DFT results

We ran GW (G0W0@HSE06) on carbon ditelluride (CTe2) in P4_2/mnm and found that its theoretical direct band gap is 2.486 eV.
When SrIr2P2 in I4/mmm (+3% axial strain along [110] at fixed cross-section) is calculated with PET-MAD-S 1.6 (machine-learned potential), the elastic strain energy is 11.95 meV per atom and the uniaxial tensile stress (negative in compression) is 6.176 GPa.
When URu4B in P6/mmm is calculated with MACE-MPA-0 (machine-learned potential) (remark: without LO-TO splitting), the ω_max(Γ) is 685 cm⁻¹.
We ran SevenNet-0 (machine-learned potential) on TiMo2Ru3 in P-6m2 (remark: without LO-TO splitting) and found that its ω_max(Γ) is 242 cm⁻¹.
We ran PBEsol on TiPo in P6_3/mmc and found that its lowest optical-branch frequency at the BZ center (negative for an imaginary mode) is 93.73 cm⁻¹.
We ran PET-MAD-S 1.6+D3(BJ) (machine-learned potential) on Ge3Si3N8 in R3 (-1.5% biaxial strain in the (0001) plane) and found that its volume per atom is 10.0 Å³ per atom.
When alpha-wolfram (-1.5% uniaxial deformation along [110]) is calculated with EAM (force field), the elastic strain energy is 4.544 meV per atom and the uniaxial tensile stress (negative in compression) is -6.253 GPa.
We ran r2SCAN on CaTiP2O8 in C2/m (+3.6% biaxial strain parallel to (100)) and found that its volume per atom is 12.8 Å³ per atom.
We ran r2SCAN+D3(BJ) on C8H6N2O2S4 in P-1 (under 0.5 GPa) and found that its volume per atom is 11.8 Å³ per atom. Experimentally, C8H6N2O2S4 (P-1) at ambient pressure has a volume of 12.81 Å³/atom (298 K, diffraction).
We ran r2SCAN+rVV10 on MnNiSeS in Pmm2 and found that its maximum first-shell bond length around nickel is 2.552 Å.
We ran EAM (force field) on WCo5 in Cmmm (+1.2% biaxial strain parallel to (001)) (remark: doubtful: it relaxed to a cell whose proportions differ from the given one's by over 8%) and found that its elastic strain energy is 1.300 meV per atom and its mean in-plane stress (negative in compression) is 1.246 GPa.
When WPO5 in C2/c is calculated with r2SCAN, the volume per atom is 12.9 Å³ per atom. Experiment gives WPO5 (Pna21) a volume of 13.67 Å³/atom (diffraction).
When Mg3Y4Fe2 in P2/m is calculated with r2SCAN, the B0 is 45 GPa.
We ran r2SCAN on WRhPtPd in P4mm and found that its volume per atom is 14.9 Å³ per atom.
When TaRh2B4 in Immm (on the lattice of TaCo2B4) is calculated with r2SCAN, the B0 is 522 GPa.
When FeZn3O4 in Amm2 (parallel spin alignment) is calculated with HSE06, the maximum atom-resolved spin moment is 3.607 μ_B.